DFT results

formula  space group  method  remark  second-order elastic constant C44 [GPa]  Voigt-Reuss-Hill Poisson ratio ν_VRH  polycrystalline longitudinal elastic wave velocity vl [km/s]  polycrystalline transverse sound velocity [km/s]  Debye temperature ΘD from the average sound velocity [K]  experiment
YTeH  P63/mmc, #194  PET-OMat-S (machine-learned potential)  -  56.03  0.145  4.454  2.870  346.4  -
Ti3Mo2Ni  P4/mmm, #123  PET-OMat-S (machine-learned potential)  -  9.30  0.435  5.090  1.720  235.6  -
AgInTe2  P-4m2, #115  PET-OMAD-S (machine-learned potential)  -  20.22  0.337  3.161  1.568  163.1  AgInTe2 (I-42d): Debye temperature 155.9 K (extrapolated to 0 K); AgInTe2 (diamond-like, I-42d): longitudinal speed of sound 3.159 km/s (ceramic, ultrasonic resonance interference), transverse speed of sound 1.516 km/s (ceramic, ultrasonic resonance interference)
chalcopyrite LiGaTe2  I-42d  PET-OMAD-S (machine-learned potential)  -  16.68  0.318  3.031  1.565  169.2  -
Ti6VMoC4  R3m, #160  SevenNet-l3i5 (machine-learned potential)  -  63.66  0.325  7.212  3.674  524.1  -
VCuAu2  I-4m2  MACE-MPA-0 (machine-learned potential)  not the ground state  59.39  0.359  3.740  1.754  234.9  -
AgCuZnSiSe4  I-4, #82  PET-OMAD-S (machine-learned potential)  -  31.76  0.345  4.212  2.050  244.3  -
Ti4CuAl5  P-6m2, #187  EAM (force field)  -  18.60  0.338  5.341  2.642  343.9  -
AgCuCdGeSe4  I-4, #82  DFT-PBEsol  -  26.87  0.359  3.868  1.815  210.7  -
SrIrZn  P-6m2, #187  PET-OMat-S (machine-learned potential)  -  24.58  0.334  3.456  1.726  201.3  -
Hf3Pt2Au  P4/mmm  PET-OMat-S (machine-learned potential)  -  35.61  0.422  3.481  1.277  162.4  -
TaV2N3  R32, #155  PET-OMAD-S (machine-learned potential)  -  213.7  0.210  7.888  4.777  750.1  -